Calculated properties

[HSE06@PBE] SrSnS2 [P21/c], (010) surface, 17.5 Å film: ionization energy = 4.21 eV
[DFT-LDA] Sn₃Ge (11-20) surface [P3m1, trigonal], 9.1 Å thick hydrogen-passivated film: ionization energy = 4.85 eV
[PBE0@PBE] α-Al₂O₃ (0001) surface [R-3c, rhombohedral], 6.6 Å thick layer: ionization energy = 8.56 eV
[r2SCAN+rVV10] LaOI [P4/nmm, tetragonal], atomically thin sheet, 2 layers thick: ionization energy = 6.83 eV
[HSE06@PBE] HfSSe [P2/m, monoclinic], atomically thin sheet, 2 layers thick: ionization energy = 6.26 eV
[HSE06@PBE] Ga₂SeS [P3m1, trigonal], atomically thin sheet, 3 layers thick (remark: doubtful): ionization energy = 5.56 eV
[DFT-LDA] PbGeSSe (100) surface [Pmn2₁, orthorhombic], 6.1 Å thick layer: ionization energy = 4.83 eV
[DFT (r2SCAN)] MoSSe [P63mc], sheet, 1 layer (remark: doubtful): ionization energy = 5.46 eV
[optB88-vdW] CsScF₄ (100) surface [I-4m2, tetragonal], 4.1 Å thick layer: ionization energy = 7.99 eV
[HSE06@PBE] rock salt MgSe (001) surface [Fm-3m, cubic], 5.4 Å thick layer: ionization energy = 6.11 eV
[rev-vdW-DF2] PtPdSe₂S₂ [Pc, monoclinic], atomically thin sheet, 1-layer slab (remark: doubtful): ionization energy = 5.88 eV
[HSE06@PBE] α-quartz SiO₂ (0001) surface [P3₁21, trigonal], 7.3 Å thick layer: ionization energy = 9.85 eV; vs experiment: SiO2 (amorphous): ionisation energy = 9.4 eV
[HSE06+D3(BJ)] zinc blende ZnS (110) surface [F-43m, cubic], 7.6 Å thick layer: ionization energy = 6.77 eV; vs experiment: ionisation energy = 7.5 eV ((110) face, photoemission)
[DFT (PBEsol)] InGaPSb (11-20) surface [P3m1, trigonal], 4.2 Å thick layer: ionization energy = 5.34 eV
[DFT (PBE)] SnSiO₄ (100) surface [P-42₁m, tetragonal], 9.1 Å thick layer: ionization energy = 7.39 eV
[PBE0@PBE] Bi₂Sb₂SeSTe₄ [Cm, monoclinic], atomically thin sheet, 1-layer slab (remark: doubtful): ionization energy = 6.11 eV
[DFT-LDA] HgTe (110) surface [F-43m, cubic], 13.8 Å thick layer: ionization energy = 5.11 eV; vs experiment: HgTe (F-43m): ionisation energy = 5.5 eV (photoelectric threshold)
[DFT (r2SCAN)] ScNbO₄ (001) surface [I4₁/a, tetragonal], 8.0 Å thick layer: ionization energy = 7.91 eV
[DFT-LDA] SiGe (11-20) surface [P3m1, trigonal], 6.0 Å thick hydrogen-passivated film: ionization energy = 4.80 eV
[LAK] SnSSe (110) surface [Imma, orthorhombic], 10.6 Å thick layer: ionization energy = 6.09 eV
[hybrid DFT (HSE06)] SnGeO₄ (010) surface [P2₁/c, monoclinic], 9.3 Å thick layer: ionization energy = 9.36 eV
[BLYP] SnSe2, sheet: ionization energy = 6.03 eV
[DFT (PBE)] ZrSiC₂ (11-20) surface [P6₃mc, hexagonal], 8.2 Å thick layer: ionization energy = 3.64 eV
[DFT (PBE)] rock-salt ZnO [Fm-3m], (001) surface, 10.8 Å film: ionization energy = 5.17 eV; vs experiment: ZnO (P63mc): ionisation energy = 7.82 eV (photothreshold)